DFT results

rhombohedral SrGa2TiO6 [R32, No. 155] (in the SrAl2TiO6 lattice) was studied in HSE06, where its theoretical VBM–CBM gap equals 3.24 eV.

A 2D slab of HfSSe (+1.6% uniaxial strain along the shortest lattice vector) was studied in SevenNet-0 (machine-learned potential), where its strain energy E_s equals 1.649 meV/atom and its 2D uniaxial stress σ (positive in tension) equals 0.818 N/m.

cubic CoS2 [Pa-3, No. 205] was studied in SevenNet-0 (machine-learned potential), where its average volume per atom equals 13.9 Å3/atom. When CoS2 (Pa-3) is measured, the volume is 14.16 Å³/atom (295 K, diffraction).

ferroelectric CsH2PO4 (ε_biax = -1.6% in the (001) plane) was studied in r2SCAN, where its static ε_r equals 5.7. In experiments on unstrained CsH2PO4 (P21/m), the static permittivity is 6.15 (285 K, at 9.5 GHz).

Within PBE, tetragonal HfSnO4 [P4/mmm, No. 123] is found to have a theoretical E_g^dir of 0.874 eV.

orthorhombic BaSbBr [Fmmm, No. 69] was studied in PBE, where its lattice parameter a equals 8.310 Å, its b-axis length equals 9.593 Å, its lattice parameter c equals 11.84 Å, its density ρ equals 4.771 g/cm³ and its mean nearest-neighbour (NN) spacing equals 3.115 Å.

A 2D slab of SbOBr (in the VOBr lattice) was studied in HSE06, where its theoretical VBM–CBM gap equals 1.71 eV.

orthorhombic NaCo2Ga3O8 [Pmna, No. 53] was studied in r2SCAN, where its net magnetic moment μ equals 0.00 μ_B/atom.

A 2D slab of AuBr was studied in PBEsol (remark: doubtful), where its lattice parameter a equals 5.796 Å, its mean nearest-neighbour (NN) spacing equals 2.489 Å, its shortest bond length from Br to its first coordination sphere equals 2.489 Å and its longest center-to-vertex distance in the Br coordination polyhedron equals 2.489 Å.

Within PBEsol, Ga4PAsSb2 [Cm] (-1.6% biaxial strain in the (001) plane) is found to have an average volume per atom of 24.2 Å3/atom.

Within PBE+D3(BJ), MoZrS4 [P-6m2] is found to have an average volume per atom of 19.3 Å3/atom.

Within PBE, trigonal Mg3CdZn2Se6 [P3m1, No. 156] (under +3.38% shear between [1-100] and [0001]) (remark: without LO-TO splitting) is found to have an ω_max(Γ) of 314 cm^-1.

orthorhombic Mg7SiN6 [Ibam, No. 72] (ε_biax = -1.6% in the (001) plane) was studied in MACE-MPA-0+D3(BJ) (machine-learned potential), where its average volume per atom equals 11.0 Å3/atom.

MoPtS4 [P-3m1] (+1% uniaxial strain along [0001]) was studied in PBE+D3(BJ), where its average volume per atom equals 17.7 Å3/atom.

Within RPBE, ScNi5 [P6/mmm] (-2.4% uniaxial strain along [0001]) is found to have a net magnetic moment μ of 0.27 μ_B/atom.

WMo3O12 [Pm] (+1.5% uniaxial strain along [100]) was studied in HSE06@PBE, where its theoretical VBM–CBM gap equals 3.32 eV.

Pb2YTaS6 [C2/m] (on the lattice of Pb2BiTaS6) was studied in PBE0, where its theoretical E_g^dir equals 2.292 eV.

rhombohedral ordered ZnGa0.5In1.5O4 [R-3m, No. 166] was studied in r2SCAN, where its lattice parameter a equals 6.251 Å, its lattice parameter c equals 15.12 Å, its density ρ equals 6.552 g/cm³, its mean nearest-neighbour (NN) spacing equals 2.043 Å, its shortest bond length from Zn to its first coordination sphere equals 1.967 Å and its longest center-to-vertex distance in the Zn coordination polyhedron equals 2.042 Å.

Within LDA, monoclinic InGa5Te6 [Cm, No. 8] (remark: doubtful: the gap is so narrow that the bands may be inverted) is found to have a harmonic average of the effective mass of holes over crystal directions of 0.123 m_0.

orthorhombic Ca3PbF8 [Cmmm, No. 65] was studied in PBE, where its lattice parameter a equals 7.965 Å, its b-axis length equals 11.32 Å, its lattice parameter c equals 3.974 Å, its density ρ equals 4.443 g/cm³ and its mean nearest-neighbour (NN) spacing equals 2.402 Å.

NiZnPb2 [P-3m1] was studied in PET-OMat-S (machine-learned potential), where its K_0 equals 58 GPa.

tetragonal ordered GaP0.75As0.25 [P-4m2, No. 115] (-2.4% (001) biaxial strain, out-of-plane dimension fixed) was studied in GFN1-xTB (tight binding), where its wavenumber of the lowest-lying optical phonon at the Brillouin zone centre (negative if imaginary) equals 60.55 cm^-1.

Within TPSS, Heusler MnNi2Sn is found to have a density of states within about 0.2 eV of the Fermi energy of 0.619 states/eV per atom, a ⟨v_F⟩ of 4.715 10⁵ m/s, a spin polarization around the Fermi energy of -24.91 % and a largest on-site spin moment of 3.655 μ_B.

Within PBEsol, a 2D slab of TeO2 is found to have a theoretical VBM–CBM gap of 2.57 eV.

monoclinic ordered MoS1.5Se0.5 [Cm, No. 8] was studied in GFN1-xTB (tight binding) (remark: doubtful: it relaxed to a cell whose proportions differ from the given one's by over 8%), where its average volume per atom equals 18.2 Å3/atom.

Within LDA (VWN), hexagonal ordered Mo0.5W0.5Te2 [P-6m2, No. 187] is found to have an effective mass of electrons of 0.46 m_0.

monoclinic In3GaAl2N6 [Cm, No. 8] (ε_biax = -1.2% in the (001) plane) was studied in PBEsol, where its lattice parameter a equals 12.09 Å, its b-axis length equals 3.278 Å, its lattice parameter c equals 8.016 Å, its density ρ equals 5.966 g/cm³, its mean nearest-neighbour (NN) spacing equals 1.974 Å and its shortest bond length from In to its first coordination sphere equals 2.075 Å.

Within BLYP+U, trigonal ordered CuAl0.75Ga0.25O2 [P-3m1, No. 164] is found to have an effective mass of electrons of 0.69 m_0.

rhombohedral CoNiTe2 [R-3m, No. 166] was studied in PBE (remark: doubtful: it includes the strain energy of another functional's geometry), where its E_form equals 0.08 eV/atom.

Within rSCAN, NaCl-type ScP (at 8 gigapascals) is found to have a density of states within about 0.2 eV of the Fermi energy of 0.110 states/eV per atom.

Within PBEsol, monoclinic ScGa3O6 [Cm, No. 8] (ε_biax = +2% in the (001) plane) is found to have an average volume per atom of 10.8 Å3/atom.

Within PET-OMat-S (machine-learned potential), cubic RuTe2 [Pa-3, No. 205] is found to have an average volume per atom of 22.4 Å3/atom. In the lab, it shows a volume of 21.75 Å³/atom (diffraction).